rhombohedral Fe₃Cr₅Mn₃Si₅ (R3m, no. 160), +3% biaxial strain in the (0001) plane by PET-OMat-S (machine-learned potential) → volume 11.9 Å³/atom
rhombohedral Ag₃Na₃As₂ (R-3m, no. 166), +1.2% uniaxial strain along [1-100] by hybrid DFT (HSE06) → volume 23.9 Å³/atom
monoclinic NiPS₃ (C2/m, no. 12), +3% uniaxial strain along [100] by rev-vdW-DF2 → volume 18.4 Å³/atom
monoclinic Ga₃Cu₃Se₄Te₂ (Cm, no. 8) by rVV10 → volume 25.8 Å³/atom
UPd2Pb2 (I4/mmm) by DFT (r2SCAN) → volume 24.2 Å³/atom
Cd2Zn5S7 (R3m) by DFT (r2SCAN) → volume 21.1 Å³/atom
Ba2SrIrSe6 (Fm-3m) by PET-OMat-S (machine-learned potential) → volume 30.5 Å³/atom
rhombohedral Al₄AgCu₃O₈ (R-3m, no. 166) by r2SCAN+D4 → volume 10.1 Å³/atom
rhombohedral InBPAs (R3m, no. 160) by PET-OMAD-S (machine-learned potential) → volume 17.9 Å³/atom
Pd10InHgSe2 (I4/mmm), -1% biaxial strain in the (001) plane by DFT (r2SCAN) → volume 16.5 Å³/atom
tetragonal NiPdGe (P4/nmm, no. 129) by DFT (LDA) → volume 13.0 Å³/atom
NbS (P-6m2), +1.5% biaxial strain in the (0001) plane by SG4 → volume 15.3 Å³/atom [lab value: unstrained NbS (P-6m2): volume 15.55 Å³/atom (diffraction)]
cubic Ir₂FeGe (Fm-3m, no. 225) by DFT (LDA) → volume 13.3 Å³/atom
rhombohedral B₃N₂As (R32, no. 155) by rVV10 → volume 13.4 Å³/atom
BaCu4As2 (R-3m) by DFT (r2SCAN) → volume 17.9 Å³/atom [lab value: volume 18.09 Å³/atom (diffraction)]
AuCo4NiSn2 (Amm2) by DFT (PBEsol) → volume 13.3 Å³/atom